First-principles data

Compound  Symmetry  Case  Theory  Volume [Å³/atom]  lab value
strontium indium vanadium fluoride SrInVF6  P312, trigonal  -  SevenNet-l3i5 (machine-learned potential)  20  -
Ni-Pt-Pd compound Ni6PtPd  Fm-3m, cubic  -  GGA-PBEsol  12  -
Au8Zn2Al  C2/m  -  HSE  17  -
C7H9NO2S  P1, triclinic  (100) plane strained biaxially by +1.5%  r2SCAN+D3(BJ)  10  unstrained C7H9NO2S (P1): volume 10.14 Å³/atom (295 K, diffraction)
V3Co  Pm-3n  +1% biaxial strain in the (110) plane  r2SCAN+rVV10  12  -
In8N3As4P  P3m1, trigonal  -  GGA-PBEsol  23  -
Al4ZnAs4S  R3m, rhombohedral  -  optB86b-vdW  23  -
Sr2RuS4  I4/mmm  -  r²SCAN  23  -
hafnium titanium niobium silicide HfTiNb2Si8  P2, monoclinic  -  rev-vdW-DF2  15  -
lanthanum rhodium platinum germanide La2RhPt3Ge4  P-4m2, tetragonal  -  GGA-PBEsol  19  -
BeNaKGeF6  R3, rhombohedral  -  PET-MAD-S 1.6+D3(BJ) (machine-learned potential)  16  -
MgK2Cl2I2  I4/mmm, tetragonal  at 1.5 GPa  HSE  30  -